{"formula": "Mn2SiO6", "sg": "No. 60", "xc": "HSE06 hybrid DFT", "cell volume per atom [Å^3/atom]": 8.5}
{"formula": "Na4Mn2Sc3RhO10", "sg": "No. 156", "xc": "HSE06 hybrid DFT", "cell volume per atom [Å^3/atom]": 11.7}
{"formula": "Ag3Ga2P3", "sg": "No. 6", "xc": "r²SCAN+rVV10", "cell volume per atom [Å^3/atom]": 18.8}
{"formula": "MnPt2AsF3", "sg": "No. 2", "xc": "r²SCAN+rVV10", "cell volume per atom [Å^3/atom]": 15.4}
{"formula": "CuFeO2", "sg": "No. 156", "measured": "CuFeO2 (R-3m): volume 11.41 Å³/atom (diffraction)", "xc": "r²SCAN+U", "cell volume per atom [Å^3/atom]": 12.0}
{"formula": "Ag2TiNbS4", "sg": "P3", "xc": "r²SCAN+rVV10", "cell volume per atom [Å^3/atom]": 18.6}
{"formula": "V2PtSnSb2", "sg": "No. 63", "xc": "r2SCAN meta-GGA", "cell volume per atom [Å^3/atom]": 21.1}
{"formula": "Ta3N2", "sg": "No. 8", "xc": "r2SCAN meta-GGA", "cell volume per atom [Å^3/atom]": 12.3}